Simulation summary

- Li2In2W3TeO16 in P2: DFT-r2SCAN D_calc 7.04 g cm⁻³, energy above the lowest-energy combination of other phases 3 meV atom⁻¹, cohesive energy (E_coh) 5.38 eV/atom
- Bi2MoO6 in P2_1: DFT-HSE06 calculated E_g^dir 3.37 eV
- ZnAl6As4Se4 in Pm: r2SCAN+rVV10 mean atomic volume 23.5 A^3/atom
- NbPt2 in Immm, (031) surface: DFT-r2SCAN E_surf 2.30 J m-2
- YScRh2Te2 in P-4m2: DFT-HSE06 calculated E_g^dir 1.01 eV, calculated band gap with SOC 0.91 eV
- MgPtCdGa(10-10) slab in P-3m1: DFT-r2SCAN E_surf 1.11 J m-2
- aluminum (Al) in Pm: DFT-r2SCAN formation energy from the elements 0.06 eV/atom
- hafnium mononitride (HfN) in P6_3/mmc, spin-restricted: DFT-r2SCAN mean atomic volume 11.7 A^3/atom [expt.: HfN (Fm-3m): volume 11.53 Å³/atom (diffraction)]
- Al7C3N3 in P63mc: DFT-r2SCAN bulk modulus B_0 181 GPa
- ScRh2Sn in I4/mmm: DFT-r2SCAN mean atomic volume 16.4 A^3/atom
- CsGaTiO4 in Pna2_1: DFT-HSE06 mean atomic volume 19.2 A^3/atom
- Cs3P7 in Cm: DFT-r2SCAN magnetic moment per atom 0.00 Bohr magnetons per atom